DFT results

compound & symmetry & method & remark & result & observed \\
\hline
Na$_2$Tl$_{10}$O$_5$Cl$_2$ & P2/m & r2SCAN+rVV10 & - & shear modulus of elasticity 12 GPa; Young modulus 31 GPa & - \\
Na3OsO4 & Cmmm & DFT-r2SCAN & - & net spin moment 0.12 μB per atom & - \\
Li$_2$VO$_3$ & C2/m & DFT-r2SCAN & - & volume 8.5 Å³ per atom & - \\
PtAlSb & F$\bar{4}$3m & DFT-r2SCAN & - & mass density 9.52 g/cm3; ΔE vs. competing phases 179 meV atom⁻¹; cohesive energy E$_c$ 4.54 eV atom⁻¹; D(E$_F$) 0.25 per eV per atom & - \\
tetragonal LiBO$_2$ & - & an optimally tuned hybrid & - & calculated VBM–CBM gap 11.10 eV & LiBO2 (P21/c): optical gap = 7.56 eV (vacuum-UV transmission cutoff) \\
GdTaWB$_6$ & P6mm & DFT-PBE & - & volume 9.9 Å³ per atom & - \\
CsInF$_3$ & Fm$\bar{3}$m & DFT-HSE06 & - & calculated E$_g$^dir 4.39 eV & - \\
MgRhPb & Pnma & DFT-r2SCAN & - & shear modulus of elasticity 31 GPa; Young modulus 84 GPa & - \\
V2O5 & Fdd2 & DFT-HSE06 & - & calculated VBM–CBM gap 4.28 eV & V2O5 (Pmmn): band gap = 2.17 eV \\
ScAl(OH)$_6$ & R$\bar{3}$ & r2SCAN+rVV10 & - & net spin moment 0.00 μB per atom & - \\
cubic MoC & - & DFT-r2SCAN & - & shear modulus of elasticity 162 GPa; Young modulus 422 GPa & - \\
BN & P$\bar{6}$m2 & r2SCAN+rVV10 & - & mass density 2.34 g/cm3; ΔE vs. competing phases -1250 meV atom⁻¹; cohesive energy E$_c$ 6.96 eV atom⁻¹ & BN (cubic, zincblende, F-43m): density = 3.48 g/cm³ (theoretical density); BN (phase not stated): cohesive energy = 306.13 kcal/mol (single crystal, 0 K) \\
rock-salt MnO & Fm$\bar{3}$m & PBE0 & - & enthalpy of formation -1.91 eV atom⁻¹ & formation enthalpy = -385 kJ/mol (cubic, 298 K) \\
palmierite-type Sr$_3$V$_2$O$_8$ & - & DFT-PBE & - & mass density 4.34 g/cm3; ΔE vs. competing phases -78 meV atom⁻¹; cohesive energy E$_c$ 6.00 eV atom⁻¹ & - \\
LaAlF$_6$ & R$\bar{3}$m & DFT-PBEsol & - & net spin moment 0.00 μB per atom & - \\
CsLiWO$_4$ & F$\bar{4}$3m & DFT-PBE & - & volume 22.4 Å³ per atom & - \\
Fe$_3$CoP$_8$ & P2/m & DFT-r2SCAN & - & calculated VBM–CBM gap 0.00 eV & - \\
Rb$_2$AgCuCl$_6$ & Fm$\bar{3}$m & r2SCAN+rVV10 & - & mass density 3.85 g/cm3; ΔE vs. competing phases 1 meV atom⁻¹; cohesive energy E$_c$ 3.09 eV atom⁻¹; D(E$_F$) 0.27 per eV per atom & - \\
rock-salt NaBr & Fm$\bar{3}$m & DFT-PBE & - & bulk modulus 19 GPa & bulk modulus = 19.9 GPa (298 K) \\
HfIrPt$_2$ & P4/mmm & DFT-r2SCAN & - & volume 15.8 Å³ per atom & - \\
TlAgMnTe$_2$ & I$\bar{4}$m2 & r2SCAN+rVV10 & - & enthalpy of formation -0.37 eV atom⁻¹ & - \\
KSrMo$_2$O$_6$ & I$\bar{4}$m2 & r2SCAN+U & - & volume 12.6 Å³ per atom & - \\
Cs$_2$MnI$_4$ & I$\bar{4}$2m & r2SCAN+rVV10 & - & calculated E$_g$^dir 3.50 eV & - \\
ullmannite-type PdSbTe & - & r2SCAN+rVV10 & - & net spin moment 0.00 μB per atom & - \\
NaOsSiO$_5$ & C2/c & DFT-r2SCAN & - & volume 11.5 Å³ per atom & - \\
NiSeO$_4$ & Cmcm & DFT-r2SCAN & - & calculated VBM–CBM gap 2.55 eV & - \\
BaI2 & P-62m & DFT-HSE06 & - & calculated VBM–CBM gap 3.88 eV & - \\
Tl$_2$Hg$_3$Se$_4$ & C2/c & r2SCAN+rVV10 & - & shear modulus of elasticity 13 GPa; Young modulus 34 GPa & - \\
BeWN$_2$ & R3m & r2SCANh & - & calculated VBM–CBM gap 1.90 eV & - \\
Na$_4$FeO$_2$F$_3$ & C2/m & r2SCAN+U & the magnetic order is undecided & maximum local moment m$_{max}$ 3.95 μB; μ_0M_s 0.51 T; E(lowest non-FM order) − E(FM) 0.0 meV per magnetic atom & - \\
ilmenite-type MgSnO3 & R-3 & DFT-HSE06 & - & net spin moment 0.00 μB per atom & - \\
MoSbCl$_8$ & Immm & r2SCAN+U+rVV10 & - & mass density 3.24 g/cm3 & - \\